DFT results

DFT-HSE06 run on CuNbF6 (space group P42/mcm) finished: calculated VBM–CBM gap = 2.06 eV
DFT-r2SCAN run on aluminium telluride (space group Cc) finished: incompressibility = 26 GPa
DFT-r2SCAN run on LaThN2 (space group R-3m) finished: average volume per atom = 17.9 Å3/atom
DFT-r2SCAN run on NdFe2Al (space group Pmma) finished: mass density = 6.39 g/cc, decomposition energy (negative if stable) = 45 meV/atom, electronic DOS g(EF) = 0.51 per eV per atom
DFT-r2SCAN run on spinel HgAl2S4 finished: G = 35 GPa, E = 93 GPa
r²SCAN0 run on α-cristobalite SiO2 (space group P41212) finished: calculated direct gap Eg^dir = 8.65 eV, mass density = 2.31 g/cc, decomposition energy (negative if stable) = -392 meV/atom; vs observed: density 2.26 g/cm³ (cristobalite, X-ray density, phase in fly ash sintered at 1200 C, X-ray diffraction); SiO2 (P42/mnm): optical gap 8.75 eV (single crystal, 290 K, optical absorption threshold)
DFT-r2SCAN run on SrPbTi2O6 (space group I4mm) finished: average volume per atom = 12.3 Å3/atom
DFT-r2SCAN run on LiPtZn3 (space group Cmcm), (001) surface plane finished: γ_surf = 1.13 J m⁻²